Simulation summary

When cubic perovskite PZO is calculated with optB88-vdW, the volume per atom is 14.7 Å3/atom. As measured, PbZrO3 (Pbam) has a volume of 14.25 Å³/atom (300 K, diffraction).

We ran DFT (PBE) on tetragonal PTO (P4mm, tetragonal) and found that its volume per atom is 14.0 Å3/atom. In experiments on PbTiO3 (P4mm), the volume is 12.63 Å³/atom (diffraction).

When α-lead dioxide (-1% biaxial strain parallel to (100)) is calculated with DFT-LDA (remark: doubtful: it relaxed to a cell whose proportions differ from the given one's by over 8%), the volume per atom is 12.8 Å3/atom. As measured, unstrained PbO2 (Pbcn) has a volume of 13.49 Å³/atom (diffraction).

When Ni3Al5 (P4/mmm) (-1% biaxial strain in the (001) plane) is calculated with EAM (force field) (remark: doubtful: it relaxed to a cell whose proportions differ from the given one's by over 8%), the volume per atom is 12.4 Å3/atom.

When tetragonal GaIn2BAs4 (I-4, tetragonal) is calculated with PET-OMAD-S (machine-learned potential), the volume per atom is 22.4 Å3/atom.

We ran PET-MAD-S 1.6 (machine-learned potential) on CuZr (Pm-3m) and found that its volume per atom is 17.2 Å3/atom.

When MnP-type nickel monosilicide (-0.8% biaxial strain parallel to (010)) is calculated with DFT (PBEsol), the volume per atom is 11.7 Å3/atom. Measurements on unstrained NiSi (Pnma) find a volume of 12.09 Å³/atom (diffraction).

When TaVSe5 (I4mm) (at 1 GPa) is calculated with MACE-MPA-0 (machine-learned potential), the volume per atom is 36.4 Å3/atom.

We ran WC on MgCdZnSe3 (P3m1) and found that its volume per atom is 25.5 Å3/atom.

When orthorhombic Cd3PSb (Pmm2, orthorhombic) is calculated with PET-OMat-S (machine-learned potential), the volume per atom is 28.0 Å3/atom.

When monoclinic CrWO6 (Pm, monoclinic) is calculated with PET-OMAD-S+D3(BJ) (machine-learned potential), the volume per atom is 14.5 Å3/atom.

We ran PET-MAD-S 1.6 (machine-learned potential) on orthorhombic ZnHg2MgO4 (Pmmm, orthorhombic) (under an applied pressure of 3 GPa) and found that its volume per atom is 12.2 Å3/atom.

When Pb2SiSe4 (P21/c) (+1.5% biaxial strain in the (001) plane) is calculated with PET-OMAD-S (machine-learned potential), the volume per atom is 28.2 Å3/atom. Experiment gives unstrained Pb2SiSe4 (P21/c) a volume of 27.97 Å³/atom (diffraction).

When Li2CuO2 (C2/m) is calculated with SevenNet-0 (machine-learned potential), the volume per atom is 10.6 Å3/atom. As measured, Li2CuO2 (Immm) has a volume of 9.85 Å³/atom (diffraction).

When TiW (Cmmm) (-1% biaxial strain in the (001) plane) is calculated with EAM (force field), the volume per atom is 16.6 Å3/atom.

When trigonal Sn3STe2 (P3m1, trigonal) (P3m1 ordering, 17% unlike pairs) is calculated with DFT-LDA, the volume per atom is 27.8 Å3/atom.